Computed values

crystal; symmetry; method; result; expt.
Al; Fm-3m; GGA-PBEsol; "electronic density of states near the Fermi level (within about 0.2 eV) 0.391 states/eV per atom; ⟨vF⟩ 14.95 10⁵ m/s; modulus of rigidity (Hill average) 34.63 GPa; Young's modulus (Voigt–Reuss–Hill average) 91.21 GPa; c11 122.0 GPa; c12 63.50 GPa"; shear modulus 26 GPa (typical value), Young's modulus 69 GPa (wire), C11 106.8 GPa (single crystal, 300 K), C12 61.3 GPa (cubic, single crystal, 298 K)
NbCu2Ir; P4/mmm; GGA-PBE; "electronic density of states near the Fermi level (within about 0.2 eV) 0.949 states/eV per atom; ⟨vF⟩ 3.454 10⁵ m/s"; -